Calculated properties

* W2Ga5 (P4/mbm): r2SCAN+rVV10 DOS near EF (about ±0.4 eV) 0.379 states/eV per atom
* Hf5C2N3 (C2/m), neutral Vac_C, relative to the pure elements, supercell of 30 atoms: MACE-MPA-0 (machine-learned potential) defect formation enthalpy ΔHf 2.01 eV
* CoNi (11-20) surface (R-3m), t_film = 3.7 Å: PBEsol surface formation energy 2.80 J/m²
* Ca2F3Cl (R3m), (11-20) surface, 7.8 Å film: PET-MAD-S 1.6 (machine-learned potential) surface formation energy 0.60 J/m²
* Cu2Sb-type MnAlGe (100) surface (P4/nmm), t_film = 9.6 Å: PBE total magnetic moment per atom 0.75 μ_B/atom
* PtS, (101) surface slab, t ≈ 9 Å, outermost S atoms replaced with Se: PBEsol VBM depth below vacuum 5.19 eV
* Au3CuIn2 (P4mm), (110) surface, 5.0 Å film: PBEsol (remark: doubtful) DOS near EF (about ±0.2 eV) 0.370 states/eV per atom
* Ta2O5 (Cmmm), neutral Vac_O (site 2 of 3), 28-atom supercell at -1% equibiaxial strain parallel to (001), Ta-rich growth conditions: LDA (remark: doubtful: it includes the strain energy of another functional's geometry) defect formation enthalpy ΔHf 2.08 eV
* TaC, (001) film, about 9 Å thick, with Ti for the outermost Ta: PBEsol avg. NN distance rNN 2.119 angstrom, vertical height h between the lowest and highest atoms 6.584 angstrom, shortest interatomic distance between a substituted site and the remainder of the film 2.056 angstrom
* Ag2CuSn (P21/m), (010) surface, 4.5 Å film: PBEsol surface formation energy 0.86 J/m²
* Ge2STe (Cm): PBE length of lattice vector a 7.470 angstrom, lattice constant b 4.030 angstrom, unit cell dimension c 6.892 angstrom, mass density 5.155 g cm⁻³, avg. NN distance rNN 2.601 angstrom, β (conventional cell) 108.8 deg
* InAl2N3 (11-20) surface (P3m1), t_film = 8.1 Å: HSE06@PBE VBM depth below vacuum 6.04 eV
* willemite-II Si3N4 (I-43d), Al substituting for Si, 1 in 12: PBEsol net spin magnetic moment per cell 1 μ_B, maximum atom-resolved spin moment 0.061 μ_B
* LiPdGaCl6 (P-31c), Si_Ga, 1 of 4 replaced: vdW-DF DOS near EF (about ±0.4 eV) 0.489 states/eV per atom
* ordered In0.5Al1.5O3 (R3): PBEsol electron band mass 0.34 m_0
* Ba2ZrTiO6 (Cm), neutral Vac_O (next to 1 Ti), 30-atom host supercell: PBEsol average nearest-neighbor outward relaxation at the defect site 0.396 angstrom, maximum atomic displacement in the host lattice 0.397 angstrom
* ZrTi2N3 (10-10) surface (P-3m1), t_film = 10.7 Å: PBE avg. NN distance rNN 2.059 angstrom, film thickness t from the outermost nuclear positions 9.504 angstrom, minimum nearest-neighbour distance 1.944 angstrom
* rock-salt SrO (Fm-3m): MACE-MPA-0 (machine-learned potential) average volume per atom 17.6 Å^3/atom [expt.: volume 14.99 Å³/atom (diffraction)]
* ordered In0.8Ga0.2As (R3m), P_As (site 3 of 5), 1 of 20 replaced: PBEsol (remark: doubtful) energy of substitution 0.12 eV
* La4Pb3 (I-43d): WC ΔHf -0.63 eV/atom [expt.: formation enthalpy -489 kJ/mol, or -0.724 eV per atom (give or take 0.022, at 300 K, by direct isoperibol calorimetry)]
* TaSiC2 (P6_3mc): MACE-MPA-0 (machine-learned potential) average volume per atom 12.5 Å^3/atom
* MnFeCo (I4mm): MEAM (force field) average volume per atom 11.6 Å^3/atom
* SnSiGe2 (P3m1), (11-20) surface, 4.1 Å film, hydrogen-capped: PBE VBM depth below vacuum 5.49 eV
* L11 PtPd (11-20) surface, t_film = 6.9 Å: EAM (force field) surface formation energy 2.21 J/m²